[HSE06+D3(BJ)] Ti2Ta2SSe7 in P3m1: calculated E_g = 0.00 eV
[TPSS] Pb2CdSnTe4 in R3m: harmonic mean of the directional hole effective masses = 0.344 m_0
[DFT (PBEsol)] NaLa2TlTe4 in P2/m: calculated direct band gap = 1.239 eV
[PET-OMAD-S (machine-learned potential)] WPt4 in I4/m: bulk modulus = 280 GPa
[PET-MAD-S 1.6 (machine-learned potential)] PdF2 in Fm-3m: V/N = 12.1 Å^3/atom; vs expt.: PdF2 (P42/mnm): volume 13.87 Å³/atom (diffraction)
[DFT (r2SCAN)] Mn7LiCu4 in Pmm2: D(E) averaged from about 0.4 eV below to about 0.4 eV above E_F = 0.781 states/eV per atom, spin polarization near E_F = 5.53 %, highest spin magnetic moment among all atomic sites = 3.338 μ_B
[DFT (r2SCAN)] CrFe2Ni5 in I4/mmm (remark: doubtful: it relaxed to a cell whose proportions differ from the given one's by over 8%): magnetization M = 1.65 μB/atom
[r2SCAN+D3(BJ)] C6H16O4P2 in P-1: calculated E_g = 3.90 eV
[DFT (PBEsol)] Ba2SrRhSe6 in Fm-3m: enthalpy of formation = -1.03 eV atom⁻¹
[DFT (PBEsol)] NaAg3HfO4 in P-43m: D(E) averaged from about 0.2 eV below to about 0.2 eV above E_F = 0.203 states/eV per atom
[PBEsol+SOC] WFe2Ni in P4/mmm, (001) biaxial strain, ε = +0.8%: calculated E_g = 0.00 eV
[hybrid DFT (HSE06)] Cs3K2AuBi2 in R-3m: calculated direct band gap = 1.365 eV
[DFT (PBEsol)] Cd2Zn3S3Se2 in R3m: lowest optical phonon frequency at Γ (imaginary shown as negative) = 28.80 cm^-1
[PET-OMat-S (machine-learned potential)] rock-salt ZnS in Fm-3m, -1.6% biaxial strain in the (001) plane: strain energy E_s = 3.781 meV atom⁻¹, direction-averaged in-plane stress σ_ip (positive for tension) = -2.401 GPa
[DFT (PBEsol)] GeSiCSn in I212121: m_e* = 0.31 m_0
[r2SCAN+rVV10] ZrTaSnSe6 in Cm: enthalpy of formation = -0.95 eV atom⁻¹
[hybrid DFT (HSE06)] SrCu2O3 in Pmmn: D(E) averaged from about 0.4 eV below to about 0.4 eV above E_F = 0.202 states/eV per atom
[hybrid DFT (HSE06)] BaSiCl6 in Fm-3m: D_calc = 2.164 g/cm³, mean nearest-neighbour (NN) spacing = 2.314 Å, lattice parameter along the a axis = 10.51 Å, mean radius of the first coordination shell around the chlorine site = 2.210 Å
[MACE-MPA-0+D3(BJ) (machine-learned potential)] Te4As3PO2 in Cm: enthalpy of formation = -0.25 eV atom⁻¹
[OFR2] MoCo2NiSi5 in Cm, +1% [001] uniaxial strain, lateral dimensions fixed: D(E) averaged from about 0.2 eV below to about 0.2 eV above E_F = 0.139 states/eV per atom
[HSE12] HgMg4S5 in I-4, +4.5% uniaxial strain along [110], other dimensions held: calculated direct band gap = 3.501 eV
[PBEsol+DMFT] CuPbF6 in R-3: maximum PM-phase persistent d-shell moment = 0.946 μ_B, largest unscreened (instantaneous) d-shell local moment = 0.983 μ_B
[MVS] Ti2VNi3 in R-3m, lattice fixed to that of Zr2VNi3: D(E) averaged from about 0.2 eV below to about 0.2 eV above E_F = 1.374 states/eV per atom
[PET-OMat-S (machine-learned potential)] Fe2Al in P-3m1: C44 = 68.39 GPa, Poisson's ratio from the Hill-averaged bulk and shear moduli = 0.265, polycrystalline longitudinal elastic wave velocity v_l = 6.074 km/s, polycrystalline transverse sound velocity = 3.434 km/s, θ_D^el = 492.8 K